SiO2 [I-4] | DFT-HSE06 | calculated minimum vertical gap between the valence and conduction bands: 7.58 eV | calculated band-gap energy (incl. SOC): 7.58 eV [experiment: SiO2 (P42/mnm): optical gap 8.75 eV (single crystal, 290 K, optical absorption threshold); SiO2 (phase not stated): band gap 9.0 eV (indirect)]
Tl3Pm2ErTe6 [C2/m] | DFT-HSE06 (remark: 4f levels left out) | calculated minimum vertical gap between the valence and conduction bands: 1.66 eV | calculated band-gap energy (incl. SOC): 0.81 eV | calculated smallest direct gap including spin–orbit coupling (SOC): 1.45 eV
gadolinium ferroborate [P3121] | DFT-HSE06 | calculated minimum vertical gap between the valence and conduction bands: 3.76 eV
CuSe6Cl2 [P-1] | r2SCAN+rVV10 | calculated minimum vertical gap between the valence and conduction bands: 0.58 eV
NaLi5Cl6 [C2/m] | DFT-HSE06 | calculated minimum vertical gap between the valence and conduction bands: 7.45 eV | calculated band-gap energy (incl. SOC): 7.41 eV
Sr2VO(PO4)2 [Cc] | DFT-HSE06 | calculated minimum vertical gap between the valence and conduction bands: 2.98 eV
hörnesite (Mg3(AsO4)2·8H2O) | DFT-HSE06 | calculated minimum vertical gap between the valence and conduction bands: 6.35 eV | calculated band-gap energy (incl. SOC): 6.35 eV
CsBe2(BO3)F2 [R32] | GW (G0W0 from r2SCAN) | calculated minimum vertical gap between the valence and conduction bands: 9.66 eV | quasiparticle renormalization factor Z at the VBM: 0.82 | quasi-particle pole strength at the conduction band bottom: 0.89 | calculated band-gap energy (incl. SOC): 9.63 eV | calculated smallest direct gap including spin–orbit coupling (SOC): 9.66 eV [experiment: optical gap 8.23 eV (UV absorption edge)]
C8H10CuN6S2 [P-1] | r2SCAN+rVV10 | calculated minimum vertical gap between the valence and conduction bands: 1.63 eV
strontium yttrium tantalate [C2/m] | DFT-HSE06 | calculated minimum vertical gap between the valence and conduction bands: 5.49 eV | calculated band-gap energy (incl. SOC): 5.33 eV | calculated smallest direct gap including spin–orbit coupling (SOC): 5.43 eV [experiment: Sr2YTaO6 (P21/c): optical gap 4.7 eV (at room temperature, from the onset of optical absorption)]
C8H10 [P21/c] | DFT-HSE06 | calculated minimum vertical gap between the valence and conduction bands: 5.27 eV | calculated band-gap energy (incl. SOC): 5.24 eV
Rb5SiAs3 [Pnma] | DFT-HSE06 | calculated minimum vertical gap between the valence and conduction bands: 1.28 eV | calculated band-gap energy (incl. SOC): 1.22 eV
Al2SiTe6 [C2/c] | DFT-HSE06 | calculated minimum vertical gap between the valence and conduction bands: 2.02 eV | calculated band-gap energy (incl. SOC): 1.88 eV | calculated smallest direct gap including spin–orbit coupling (SOC): 1.94 eV
Tl3Mg2US6 [C2/m] | DFT-r2SCAN | calculated minimum vertical gap between the valence and conduction bands: 1.47 eV | calculated band-gap energy (incl. SOC): 1.26 eV
Ba(OH)Br [Pnma] | DFT-HSE06 | calculated minimum vertical gap between the valence and conduction bands: 5.75 eV | calculated band-gap energy (incl. SOC): 5.67 eV
K2MnZr2Se6 [C2/m] | DFT-HSE06 | calculated minimum vertical gap between the valence and conduction bands: 1.82 eV